Calculated properties

According to MACE-MPA-0 (machine-learned potential), monoclinic WTaSi4 (C2/m) has an average volume per atom of 14.0 Å³/atom. According to DFT (LDA), trigonal Al4GaInP6 (P3m1) has an average volume per atom of 20.7 Å³/atom. According to DFT-PBE, Ta2NbSi6 (C222) has an average volume per atom of 14.7 Å³/atom. According to Stillinger-Weber (force field), Zn5SeTe4 (R3m) has an average volume per atom of 27.2 Å³/atom. According to PET-MAD-S 1.6 (machine-learned potential), cubic ZnLiSb has an average volume per atom of 21.1 Å³/atom. According to DFT-PBEsol, rhombohedral TiZrN2 (R-3m) has an average volume per atom of 10.6 Å³/atom. According to MACE-MPA-0 (machine-learned potential), orthorhombic SnCd2O4 (Pbam) has an average volume per atom of 13.2 Å³/atom. As measured, SnCd2O4 (Pbam) has a volume of 12.51 Å³/atom (diffraction). According to PET-OMat-S (machine-learned potential), monoclinic Al3GaIn2P6 (Cm) has an average volume per atom of 22.6 Å³/atom. At the PET-OMat-S (machine-learned potential) level, rhombohedral AlScBr6 (R-3) shows an average volume per atom of 28.2 Å³/atom. At the SevenNet-l3i5 (machine-learned potential) level, cubic Pb3SnS4 (Pm-3m) shows an average volume per atom of 26.6 Å³/atom. At the DFT-PBEsol level, Ni2Si (Pnma) shows an average volume per atom of 10.6 Å³/atom. Measurements on it find a volume of 10.92 Å³/atom (diffraction). At the PET-OMat-S (machine-learned potential) level, tetragonal TaVCa2O6 (P4/mmm) shows an average volume per atom of 12.5 Å³/atom. At the DFT-PBEsol level, monoclinic NbTaLa2O8 (C2) shows an average volume per atom of 13.5 Å³/atom. At the DFT-PBEsol level, tetragonal Al5V2 (P4/mbm) shows an average volume per atom of 15.4 Å³/atom. At the DFT-PBE level, orthorhombic Ga2In3P3As2 (Imm2) shows an average volume per atom of 25.3 Å³/atom. At the DFT (r2SCAN) level, cubic MgTi (Pm-3m) shows an average volume per atom of 18.8 Å³/atom. According to PET-OMat-S (machine-learned potential), zinc-blende GaSb (F-43m) has an average volume per atom of 30.0 Å³/atom. At the DFT-PBE level, monoclinic ZnSiO3 (C2/m) shows an average volume per atom of 9.8 Å³/atom. Measurements on ZnSiO3 (C2/c) find a volume of 11.05 Å³/atom (diffraction). According to revPBE, trigonal Zn6Sr3As2PSb3 (P31m) has an average volume per atom of 26.1 Å³/atom. According to DFT-PBEsol, orthorhombic Sn2Pb3Se2Te3 (Imm2) has an average volume per atom of 30.5 Å³/atom. According to GFN1-xTB (tight binding), trigonal SnGe3 (P3m1) has an average volume per atom of 26.2 Å³/atom. At the DFT-PBE level, Na2PtO2 (Immm) shows an average volume per atom of 14.2 Å³/atom. As measured, it has a volume of 13.71 Å³/atom (diffraction). At the DFT (r2SCAN) level, LaH2F (P6/mmm) shows an average volume per atom of 17.6 Å³/atom. At the MACE-MPA-0+D3(BJ) (machine-learned potential) level, Sr2HfZrO6 (P4/mbm) shows an average volume per atom of 13.9 Å³/atom.